DFT results

When In3GaSb2 [P-3m1, No. 164] is calculated with DFT-PBEsol, the volume is 25.2 Å³/atom.
When PdNi2Ga [P4/mmm] is calculated with mBEEF, the volume is 12.2 Å³/atom.
When zircon-type bismuth vanadium tetraoxide is calculated with SG4, the volume is 14.3 Å³/atom. Experiment gives it a volume of 14.63 Å³/atom (diffraction).
When Cd4Zn2Se5Te [Cm] is calculated with DFT-PBEsol, the volume is 27.1 Å³/atom.
We ran MS1 on RbAuC2 [P42/mmc] and found that its volume is 28.0 Å³/atom.
When Hf3TiPd2 [P4mm, No. 99] is calculated with DFT-HSE06, the volume is 18.6 Å³/atom.
When rock salt indium(II) selenide (+0.75% biaxial strain in the (001) plane) is calculated with DFT-PBEsol (remark: doubtful: the k-mesh, or the interpolation on it, may be too coarse), the volume is 24.8 Å³/atom.
When GaBAsSb [Pmm2] is calculated with PET-MAD-S 1.6 (machine-learned potential), the volume is 20.4 Å³/atom.
When Al2PAsO8 [Cmmm, No. 65] is calculated with DFT (LDA), the volume is 8.4 Å³/atom.
We ran r2SCAN+D4 on KSrTlCl6 [P312, No. 149] and found that its volume is 32.2 Å³/atom.
When RuGaGe [F-43m, No. 216] is calculated with PET-OMat-S (machine-learned potential), the volume is 17.2 Å³/atom.
We ran r2SCAN+SOC on Pd2CuZn6 [P-62m, No. 189] and found that its volume is 13.8 Å³/atom.
When Fe6AlGe [P4/mmm, No. 123] is calculated with DFT-PBEsol, the volume is 11.6 Å³/atom.
When strontium nitride hydride [P-3m1, No. 164] is calculated with rVV10, the volume is 19.9 Å³/atom.
We ran PET-OMAD-S (machine-learned potential) on Zn6S3SeTe2 [P3m1, No. 156] and found that its volume is 22.5 Å³/atom.
When ZrPtPb [F-43m] is calculated with DFT-r2SCAN, the volume is 22.5 Å³/atom.